Ba2CuTlO5 (Tl-1201): theory against experiment

Lattice constant c: calculated: DFT-PBE 9.73 Å | expt.: 9.59 Å; 9.694 Å (1021, tetragonal, ceramic, 298 K, powder x-ray diffraction); 9.6 Å; 9.54 Å (1201)
Lattice constant a: calculated: DFT-PBE 3.84 Å | expt.: 3.86 Å (tetragonal)
Volume: calculated: DFT-PBE 15.98 Å³/atom; DFT (r2SCAN) 15.34 Å³/atom; MACE-MPA-0 (machine-learned potential) 16.11 Å³/atom | expt.: 15.71 Å³/atom (diffraction)